Calculated properties

TiGeO<sub>4</sub> in Cmmm, #65, (010) face, slab thickness = 9.8 Å by DFT (PBE) => electron affinity 6.68 eV
InLi<sub>3</sub> in Fm-3m, #225, (110) face, slab thickness = 9.4 Å by RPBE (remark: doubtful: it includes the strain energy of another functional's geometry) => surface energy 0.58 J/m²
Mg3Zn2S5 in I4/mmm, Ag substituting for Mg (site 2 of 2), 6.67% Ag by r2SCAN meta-GGA => lattice constant a 3.641 Å, lattice constant c 25.95 Å, mean distance from the doped site to its 6 nearest neighbours 2.650 Å, change in volume per atom 0.831 %
HfTe2 in P-3m1, sheet, 4 layers by r2SCAN meta-GGA => density of states within about 0.2 eV of the Fermi level 0.218 states/eV per atom
alpha-cristobalite SiO<sub>2</sub> in P4<sub>1</sub>2<sub>1</sub>2, #92, (001) face, slab thickness = 8.8 Å by PBE0@PBE => theoretical band gap 6.27 eV [lab value: bulk SiO2 (quartz, P3121): band gap = 9.0 eV (approximate)]
Al<sub>3</sub>P<sub>2</sub>As in Imm2, #44, (010) face, slab thickness = 5.9 Å by HSE06@PBE => electron affinity 4.91 eV
β-ZrNCl by HSE06@PBE => theoretical widest gap near the Fermi level 3.008 eV, theoretical gap between filled and empty levels 3.008 eV [lab value: band gap = 2.5 eV]
Ga<sub>4</sub>As<sub>3</sub>N in P-43m, #215, selenium on the arsenic site, 1 out of 12 by DFT (PBEsol) => density of states within about 0.4 eV of the Fermi level 0.080 states/eV per atom